Simulation summary

We ran r2SCAN on Ba2CuPt3Sn4 (space group P-4m2) (+3% uniaxial strain along [001]) and found that its average DOS within approximately ±0.2 eV of the Fermi level is 0.495 states/eV per atom, its E_strained − E_unstrained is 5.293 meV per atom and its uniaxial stress (+ tensile, − compressive) is 2.222 GPa.
When hafnium pentatelluride (HfTe5) (space group Cmcm) is calculated with BEEF-vdW, the average volume per atom is 36.1 Å³ per atom. Experiment gives HfTe5 (Cmcm) a volume of 32.95 Å³/atom (diffraction).